DFT results

1. ordered Al0.8In0.2N (R-3m, no. 166): MACE-MPA-0 (machine-learned potential) formation energy from the elements -0.9 eV atom⁻¹
2. ZrMoN2 (P-6m2, no. 187): PET-OMAD-S (machine-learned potential) mean atomic volume 11 A^3/atom
3. CdZn4S5 (P3m1), -2% biaxial strain in the (0001) plane: mBJ theoretical VBM–CBM gap 2.6 eV [experiment: CdZn4S5 (alloy, F-43m): band gap 3.25 eV (film, 190 nm, optical absorption)]
4. YSc2InN4 (P4mm, no. 99), at 7.5 GPa: revPBE mean atomic volume 12 A^3/atom